Simulation summary

We ran r2SCAN+rVV10 on NaCdSb in F-43m and found that its density is 5.40 g/cm³ and its cohesive energy is 2.12 eV/atom. When α-cristobalite aluminum phosphate is calculated with PBE, the calculated band gap is 5.46 eV. In the lab, AlPO4 (phase not stated) shows an optical gap of 8.1 eV. We ran r2SCAN+U on huntite-type yttrium iron borate in R32 and found that its largest atomic moment is 4.04 μB, its magnetisation is 0.00 T and its lead of parallel spins over the best other order is -24 meV per magnetic atom. We ran r2SCAN on Sr4SiI4 in C2/m and found that its volume is 42.2 Å³/atom. When orthorhombic RbKNb2O6 in Imm2 is calculated with HSE06, the calculated band gap is 3.80 eV. We ran PBE on tetragonal germanium in I4/mcm and found that its magnetic moment is 0.00 μB/atom. We ran r2SCAN+U on orthorhombic rubidium ferrite in Pna2_1 and found that its largest atomic moment is 3.67 μB, its magnetisation is 0.00 T and its lead of parallel spins over the best other order is -333 meV per magnetic atom. Experiment gives RbFeO2 (Pbca) an ordered moment of 3.925 μB (for Fe, neutron powder diffraction). We ran HSE06 on trigonal K3YV2O8 in P-3m1 and found that its calculated band gap is 4.98 eV. We ran r2SCAN on NaMgBi in Cmc21 and found that its formation energy is -0.49 eV/atom. When cubic MnFeCoRh in F-43m is calculated with PBE, the largest atomic moment is 3.35 μB, the magnetisation is 2.02 T, the size of the spin polarisation at Fermi level is 45 % and the lead of parallel spins over the best other order is 81 meV per magnetic atom. When Sb2S3 in P21/m is calculated with r2SCAN+rVV10, the formation energy is -0.27 eV/atom. In experiments on Sb2S3 (Pnma), the formation enthalpy is -35.7 kcal/mol (291 K). We ran PBE on cubic Ni5Co4S8 in F-43m and found that its magnetic moment is 0.00 μB/atom. We ran r2SCAN on monoclinic Zr2NiAs in P2_1/m and found that its calculated band gap is 0.00 eV. We ran r2SCAN+rVV10 on monoclinic Hg2As2PI in C2/c and found that its volume is 25.7 Å³/atom. When hexagonal Bi2ScU3Te3 in P6_3/mcm is calculated with r2SCAN+rVV10, the magnetic moment is 1.07 μB/atom. When trigonal Na2TcI6 in P-31m is calculated with r2SCAN+rVV10, the density is 4.51 g/cm³ and the cohesive energy is 2.71 eV/atom. We ran r2SCAN+rVV10 on monoclinic KNa4BiO5 in C2/m and found that its magnetic moment is 0.00 μB/atom. When tetragonal MnBeAs in P4/nmm is calculated with r2SCAN+rVV10, the magnetic moment is 1.37 μB/atom. We ran r2SCAN on tetragonal U2ScRh5B2 in P4/mbm and found that its volume is 15.3 Å³/atom. We ran r2SCAN on tetragonal MnRhN in P4/mmm and found that its magnetic moment is 0.00 μB/atom. When orthorhombic cesium lithium sulfate in Pna2_1 is calculated with r2SCAN0, the magnetic moment is 0.00 μB/atom. We ran r2SCAN+U on Y3Fe2Al3O12 in Ia-3d and found that its largest atomic moment is 4.06 μB, its magnetisation is 0.00 T and its lead of parallel spins over the best other order is -9 meV per magnetic atom. We ran r2SCAN on rhombohedral calcium metatantalate in R32 and found that its volume is 13.1 Å³/atom. When CaTa2O6 (Pnma) is measured, the volume is 12.41 Å³/atom (diffraction). When trigonal Na2ScInBr6 in P-3 is calculated with r2SCAN+rVV10, the density is 3.75 g/cm³, the energy above competing phases is 25 meV/atom and the cohesive energy is 3.43 eV/atom. We ran r2SCAN+U on monoclinic lithium manganese phosphate in P2_1/c and found that its density is 2.97 g/cm³ and its energy above competing phases is 29 meV/atom. Experiment gives LiMnPO4 (lithiophilite, Pnma) a density of 3.34 g/cm³ (specific gravity). We ran r2SCAN+rVV10 on beta-osmium tetraphosphide in P-1 and found that its magnetic moment is 0.00 μB/atom. We ran r2SCAN on trigonal Ba2FeOsO6 in P-3m1 and found that its magnetic moment is 0.20 μB/atom. We ran r2SCAN+rVV10 on tetragonal ordered Hg0.5Zn0.5S in I-42d and found that its mass that the first step takes up as O2 is 19.4 %. When tetragonal Pd6BeZn2Tl in P4/nmm is calculated with r2SCAN, the calculated band gap is 0.00 eV. When CdIn2Se4 in I-42m is calculated with an optimally tuned hybrid (PBE-based, with a spin-orbit correction), the calculated excess of the least direct gap over the band gap, by the optimally tuned hybrid is 0.00 eV. When monoclinic EuTiBO5 in C2/c is calculated with r2SCAN, the volume is 10.6 Å³/atom. When UAsP in P4/nmm is calculated with r2SCAN, the energy given off in reacting with ice is 0.98 eV per molecule.